| crystal | symmetry | case | experiment | method | result |
|---|---|---|---|---|---|
| Ca$_5$Pb$_3$ | P6$_3$/mcm | silver incorporated on the lead sublattice (AgPb), 1 in 12 | - | DFT (r2SCAN) | length of lattice vector a 9.382 angstrom; c 6.935 angstrom; average distance from the dopant site to its 11 nearest neighbors 3.500 angstrom; change in average atomic volume -0.554 % |
| Hg$_2$TeBr$_3$ | P2$_1$/c | - | - | r2SCAN+D3(BJ) | length of lattice vector a 7.559 angstrom; lattice parameter b 10.02 angstrom; c 11.65 angstrom; ∠(a, c) of the conventional cell 122.2 degrees |
| InS | Pnnm | - | a = 4.451, b = 10.65, c = 3.946 Å (orthorhombic, single crystal, 275 K, single-crystal X-ray diffraction, on the paper's own axes) | DFT (r2SCAN) | length of lattice vector a 4.699 angstrom; lattice parameter b 10.67 angstrom; c 3.964 angstrom |
| Hf$_3$NbCN$_2$ | I4mm | titanium incorporated on the hafnium sublattice (TiHf) (4-fold site), 1 in 15 | - | DFT (r2SCAN) | length of lattice vector a 4.498 angstrom; c 9.072 angstrom; average distance from the dopant site to its 4 nearest neighbors 2.204 angstrom; change in average atomic volume -0.848 % |
| CaSn$_2$Se$_3$ | C2/m | copper incorporated on the calcium sublattice (CuCa), 1 in 5 | - | DFT-PBEsol | length of lattice vector a 7.192 angstrom; lattice parameter b 12.59 angstrom; c 4.152 angstrom; change in average atomic volume -2.148 % |
| Fe$_2$Co$_5$Ge | Pbam | silicon incorporated on the germanium sublattice (SiGe), 1 in 4 | - | DFT (r2SCAN) | length of lattice vector a 4.853 angstrom; lattice parameter b 9.530 angstrom; c 3.903 angstrom; average distance from the dopant site to its 12 nearest neighbors 2.530 angstrom; change in average atomic volume -0.868 % |
| YNi$_3$Cu$_2$ | P6/mmm | cobalt incorporated on the nickel sublattice (CoNi), 1 in 18 | - | DFT-PBEsol | length of lattice vector a 4.880 angstrom; c 3.914 angstrom; average distance from the dopant site to its 8 nearest neighbors 2.412 angstrom; change in average atomic volume 0.002 % |
| NaCl-type PuAs | - | - | a = 5.855 Å (quoted from Gorum), density = 10.39 g/cm³ (fcc) | DFT-PBEsol | length of lattice vector a 5.743 angstrom; ρ$_{calc}$ 11.19 g cm⁻³; average nearest-neighbor distance ⟨d$_{NN}$⟩ 2.871 angstrom; shortest nearest-neighbor distance 2.871 angstrom |
| Na$_2$TcI$_6$ | R$\bar{3}$ | chlorine incorporated on the iodine sublattice (ClI), 1 in 24 | - | r2SCAN+rVV10 | length of lattice vector a 7.466 angstrom; c 18.79 angstrom; average distance from the dopant site to its 3 nearest neighbors 2.643 angstrom; change in average atomic volume -1.274 % |
| YScAg$_4$ | P4/mmm | zirconium incorporated on the yttrium sublattice (ZrY), 1 in 4 | - | DFT (r2SCAN) | length of lattice vector a 3.607 angstrom; c 9.036 angstrom; average distance from the dopant site to its 10 nearest neighbors 2.975 angstrom; change in average atomic volume -1.503 % |
| ZrCoCu$_2$ | I4/mmm | - | - | DFT-PBEsol | length of lattice vector a 3.581 angstrom; c 8.241 angstrom; ρ$_{calc}$ 8.713 g cm⁻³; average nearest-neighbor distance ⟨d$_{NN}$⟩ 2.532 angstrom; shortest nearest-neighbor distance 2.532 angstrom |
| YSc$_2$Cu | - | (110)-oriented film, about 8 Å thick (on the ordered crystal's own axes) | - | DFT-PBEsol | length of lattice vector a 5.893 angstrom; lattice parameter b 7.113 angstrom; average nearest-neighbor distance ⟨d$_{NN}$⟩ 2.627 angstrom; vertical height h between the lowest and highest atoms 7.113 angstrom |